Calculated properties

HSE06 hybrid DFT run on NaKO (space group No. 215) finished: formation energy = -1.0 eV/atom
HSE06 hybrid DFT run on VZrF6 (space group No. 225) finished: calculated band gap = 3.5 eV
r²SCAN+U run on MnAsO2F (space group No. 31) finished: density ρ = 4.13 g/cm³
DFT (PBE) run on CsPrTe2 (space group P63/mmc) (remark: 4f moments left out) finished: magnetic moment per atom = 0.0 μB/atom
r2SCAN meta-GGA run on Al4MoMg (space group No. 216) finished: shear elastic modulus = 94 GPa, Young's modulus = 222 GPa
r2SCAN meta-GGA run on SrP2O6 (space group No. 5) finished: average volume per atom = 14 Å³/atom [experiment: SrP2O6 (P21/c): volume 13.76 Å³/atom (diffraction)]
r²SCAN+rVV10 run on Ta3CsS6 (space group No. 189) finished: calculated band gap = 0.0 eV
HSE06 hybrid DFT run on T-YTaO4 (space group I41/a) finished: calculated smallest direct gap = 6.41 eV, density ρ = 7.52 g/cm³, formation energy ΔE_cp relative to the most competing phases = 21 meV/atom [experiment: YTaO4 (C2/c): band gap 5.0 eV (transmittance); YTaO4 (phase not stated): density 7.5 g/cm³ (Nb-activated phosphor)]